DFT results

Tb2Co2Al in Immm, (100) surface, 6.0 Å film
functional: DFT (PBEsol)
magnetic moment per atom: 2.5 Bohr magnetons per atom

Na₂AuCoO₄ in Amm2, (010) face, slab thickness = 7.2 Å
functional: r2SCAN meta-GGA
remark: not the ground state
magnetic moment per atom: 0.2 Bohr magnetons per atom

Co2FeSi in Pm-3m
functional: HSE06 hybrid DFT
magnetic moment per atom: 1.5 Bohr magnetons per atom
experiment: Co2FeSi (L2_1 Heusler, Fm-3m): saturation moment per atom 1.492 μB (5 K, SQUID magnetometry)

Fe₄Rh₅Cu in P4/mmm, (101) face, slab thickness = 8.8 Å
functional: DFT (PBEsol)
magnetic moment per atom: 1.8 Bohr magnetons per atom